Simulation summary

Calculations on Fe2Co7Pt3 (Cm) with BEEF-vdW yield a net magnetic moment of 1.52 μB per atom.
Calculations on Ni5Ag3 (Fmmm) with DFT (LDA) yield a net magnetic moment of 0.27 μB per atom.
Calculations on IrNi2AgO6 (R3) with DFT-PBEsol yield a net magnetic moment of 0.10 μB per atom.
Calculations on PdPtFe6 (P-6m2) with LAK yield a net magnetic moment of 2.33 μB per atom.
Calculations on Y3Co3Sn (Cmcm) with DFT-HSE06 (remark: doubtful: the cell isn't fully relaxed) yield a net magnetic moment of 0.57 μB per atom.
With DFT-PBEsol, we obtain for IrNi7 (Fm-3m) (remark: doubtful) a net magnetic moment of 0.50 μB per atom.
Calculations on Cu2MnSiS3Se (Cm) (at 7.5 GPa) with PBEsol+SOC yield a net magnetic moment of 0.62 μB per atom.
With DFT-PBEsol, we obtain for RbNaRhF6 (P312) a net magnetic moment of 0.11 μB per atom.
With DFT-PBEsol, we obtain for Fe4Pd4Pt5 (I4/m) (same cell size and shape as Fe4Pd4Ni5) a net magnetic moment of 1.06 μB per atom.
With DFT-r2SCAN, we obtain for NiPd2Fe (P4/mmm) (-1% (001) biaxial strain) a net magnetic moment of 1.20 μB per atom.
Calculations on MnFePtNi5 (Amm2) with BLYP yield a net magnetic moment of 1.18 μB per atom.
With DFT (LDA), we obtain for Tl4MoS4 (P-43m) (remark: doubtful) a net magnetic moment of 0.00 μB per atom.
With TASK, we obtain for BiMnO3 (C2/c) (spins ferromagnetic) a net magnetic moment of 0.80 μB per atom. In experiments on BiMnO3 (monoclinic distorted perovskite, C2/c), the saturation moment per atom is 0.72 μB (ceramic, 5 K, magnetometry).
With PBEsol+SOC, we obtain for Mn5Ga (Cmmm) a net magnetic moment of 0.57 μB per atom.
With DFT-HSE06, we obtain for MnNi7 (Im-3m) (on the lattice of MnFe7) a net magnetic moment of 1.45 μB per atom.
Calculations on FeV2TeSe5 (Cm) (same cell size and shape as FeV2TeS5) with vdW-DF2 yield a net magnetic moment of 0.21 μB per atom.
With DFT-PBEsol, we obtain for Mn3Ag5 (P2/m) a net magnetic moment of 0.00 μB per atom.
With DFT-PBEsol, we obtain for TiMnSe4 (C2/m) a net magnetic moment of 0.50 μB per atom.
With WC, we obtain for Mn2Pt3Al (P4mm) a net magnetic moment of 1.20 μB per atom.
With DFT (LDA), we obtain for MnFe5Cd4 (P4/mmm) a net magnetic moment of 0.95 μB per atom.
With DFT-HSE06, we obtain for Nd2CuO4 (I4/mmm) a net magnetic moment of 0.81 μB per atom.
With LC-ωPBE, we obtain for O (P4_12_12) (at p = 6 GPa) a net magnetic moment of 1.00 μB per atom.
With DFT-PBEsol, we obtain for FeIr4In3 (P4/mmm) a net magnetic moment of 0.52 μB per atom.
With AM05, we obtain for RbIn2TiCl6 (R3) (+0.75% (0001) biaxial strain) a net magnetic moment of 0.10 μB per atom.